- BN (Fmm2), +2.4% biaxial strain in the (010) plane: rev-vdW-DF2 V/N 9.4 Å³/atom; vs expt.: unstrained BN (F-43m): volume = 5.91 Å³/atom (diffraction)
- AuCu3Sn4 (#12), (001) in-plane biaxial strain of +1.6%: PBE V/N 21.3 Å³/atom
- InAlN2 (Pmc21), +1.6% biaxial strain in the (001) plane: LDA V/N 12.8 Å³/atom
- Ba2Mn3F10 (#12): PBE+U V/N 15.3 Å³/atom
- SbB2N3 (#8): LDA (remark: doubtful: it relaxed to a cell whose proportions differ from the given one's by over 8%) V/N 12.9 Å³/atom
- HfZrTi2O8 (#119): r²SCAN V/N 12.2 Å³/atom
- Zr3GeO8 (#121), (001) in-plane biaxial strain of +0.8%: PET-OMat-S (machine-learned potential) V/N 11.4 Å³/atom; vs expt.: unstrained Zr3GeO8 (I-42m): volume = 10.91 Å³/atom (diffraction)
- cubic fluorite stannic oxide: PBE V/N 11.3 Å³/atom; vs expt.: SnO2 (P42/mnm): volume = 11.92 Å³/atom (diffraction)
- In4AlP5 (#160), +1% uniaxial deformation along [0001]: PET-OMat-S+D3(BJ) (machine-learned potential) V/N 24.5 Å³/atom
- Ni3CuSn2 (#187): MACE-MPA-0 (machine-learned potential) V/N 14.4 Å³/atom
- Si3C (#160): PBE V/N 14.8 Å³/atom
- rock-salt LiCl (Fm-3m): SCAN V/N 16.7 Å³/atom; vs expt.: volume = 17.00 Å³/atom (diffraction)
- Sr2Pd2In (#15): PBE V/N 26.4 Å³/atom; vs expt.: volume = 25.54 Å³/atom (diffraction)
- 1T-PtSe2 (P-3m1): r2SCAN+rVV10 (remark: doubtful: it relaxed to a cell whose proportions differ from the given one's by over 8%) V/N 21.3 Å³/atom; vs expt.: volume = 20.18 Å³/atom (diffraction)
- Ruddlesden–Popper Li2SrNb2O7 (#139), (001) in-plane biaxial strain of -1%: PBE V/N 12.2 Å³/atom; vs expt.: unstrained Li2SrNb2O7 (I4/mmm): volume = 11.76 Å³/atom (diffraction)
- Mo3N2 (R3m): PET-MAD-S 1.6 (machine-learned potential) V/N 11.2 Å³/atom